Within AM05, cubic perovskite HfO3Sr is found to have a V/N of 13.9 A^3/atom.
AlAs2Ga2P [No. 44] ((001)-plane biaxial strain: +1%) was studied in PET-OMat-S (machine-learned potential), where its V/N equals 22.9 A^3/atom.
Within PET-OMAD-S (machine-learned potential), LiMgSn [No. 216] ([111] axis strained uniaxially by +1%) is found to have a V/N of 21.5 A^3/atom.
GaInSeTe [No. 69] ((001)-plane biaxial strain: +0.75%) was studied in PET-MAD-S 1.6 (machine-learned potential), where its V/N equals 29.0 A^3/atom.
Within PET-OMAD-S (machine-learned potential), Pb8S6SeTe [R-3m] (-0.5% uniaxial strain along [0001]) is found to have a V/N of 26.9 A^3/atom.
Within SevenNet-l3i5+D3(BJ) (machine-learned potential), K2NiF4-type F4K2Mn ((001)-plane biaxial strain: +0.5%) is found to have a V/N of 17.0 A^3/atom.
Within GGA-PBEsol, Al2Ga5O12Y [No. 146] is found to have a V/N of 10.0 A^3/atom.
YScAlN3 [P2/c] (at 15 GPa) was studied in PET-MAD-S 1.6+D3(BJ) (machine-learned potential), where its V/N equals 10.6 A^3/atom.
Within GGA-PBE, RuNiAl3 [I4mm] (-1% biaxial strain in the (110) plane) is found to have a V/N of 13.2 A^3/atom.
Co4Cr5V [No. 123] was studied in PET-OMat-S (machine-learned potential), where its V/N equals 11.7 A^3/atom.
fcc Ru was studied in r2SCAN+rVV10, where its V/N equals 13.5 A^3/atom. In experiments on Ru (P63/mmc), the volume is 13.55 Å³/atom (diffraction).
Within PET-OMAD-S (machine-learned potential), Cs2Au2Br3Cl3 [Fmm2] is found to have a V/N of 30.9 A^3/atom.
Ru2Si [Pnma] (-1% biaxial strain in the (100) plane) was studied in PET-OMat-S (machine-learned potential), where its V/N equals 13.1 A^3/atom.
As3GaIn2 [No. 156] (P3m1 chemical order, 33% hetero-pairs) was studied in GGA-PBE, where its V/N equals 27.7 A^3/atom.
Within GGA-PBEsol, MgZnSe2 [P63mc] (P3m1 order with 50% unlike pairs) is found to have a V/N of 24.8 A^3/atom.
Within LDA, Cl3Zr [No. 193] ((10-10)-plane biaxial strain: -1.2%) is found to have a V/N of 23.4 A^3/atom. When unstrained Cl3Zr (C2/m) is measured, the volume is 40.84 Å³/atom (diffraction).